DFT results

Crystal  Symmetry  System  measured  Functional  Remark  Volume [A^3/atom]
Ti3Mo3RhCu  R3  -  -  N12  -  14.9
ScZrY2P2  Immm, orthorhombic  biaxial ε∥ = +1.6%, (001) plane  -  LDA  -  20.0
NiRhY2  P4/mmm, tetragonal  -  -  HSE06  -  19.5
MgCa4Te5  R-3m, rhombohedral  -  -  PBEsol  -  30.0
zinc blende magnesium telluride  -  uniaxial [001] strain of +2%  unstrained MgTe (P63mc): volume 32.42 Å³/atom (diffraction)  PBEsol+D3(BJ)-ATM  -  32.3
Zr4CN3  Amm2, orthorhombic  -  -  r²SCAN+SOC  -  12.6
MoP (molybdenum phosphide)  Cmcm, orthorhombic  -  MoP (P-6m2): volume 14.35 Å³/atom (diffraction)  optB88-vdW  -  14.4
In2Au2MgSr  P-3m1, trigonal  -  -  OFR2  -  23.7
β-cristobalite silica  I-42d, tetragonal  -  SiO2 (P3221): volume 12.56 Å³/atom (diffraction)  PET-MAD-S 1.6+D3(BJ) (machine-learned potential)  -  14.6
AlCo2Si  P4/mmm, tetragonal  -  -  HSE12s  -  11.0
double perovskite ScBa2SbO6  -  biaxial ε∥ = +0.75%, (001) plane  -  optB88-vdW  -  14.5
A15-type V3Ge  -  uniaxial [110] strain of +2.4%  unstrained V3Ge (Pm-3n): volume 13.61 Å³/atom (diffraction)  SCAN+rVV10  -  13.2
CoFe2  I4/mmm, tetragonal  pressurized to 4 GPa  -  r2SCAN  -  11.3
ReSnS4  Cm, monoclinic  -  -  LDA  -  19.1
Pd4Te  P-42_1c, tetragonal  -  -  PBEsol  -  16.7
ordered Sn0.4Ge0.6S0.4Se0.6  R3m, rhombohedral  pressurized to 1 GPa  -  PET-MAD-S 1.6 (machine-learned potential)  -  23.8
Ge3Si2C3  Fmm2  -  -  PET-OMat-S (machine-learned potential)  -  13.6
MnC2N2SeS  Cm, monoclinic  -  -  rVV10  not the ground state  18.7
AgBa2LiAs2  P-6m2, hexagonal  -  -  OFR2  -  26.6
ZrSe2I2  C2/m  -1% biaxial strain in the (001) plane  -  HSE06+D3(BJ)  -  29.8
TiCuB  Cmcm  -0.75% biaxial strain in the (001) plane  -  r²SCAN+D3(BJ)  -  10.5
Ta3MoAl2C2  P3m1  -  -  r²SCAN+SOC  -  14.0
MoTi4Nb3  P4/mmm, tetragonal  -  -  PBEsol  -  16.4
BaGeF4  Amm2, orthorhombic  -  -  PBEsol+D3  -  17.5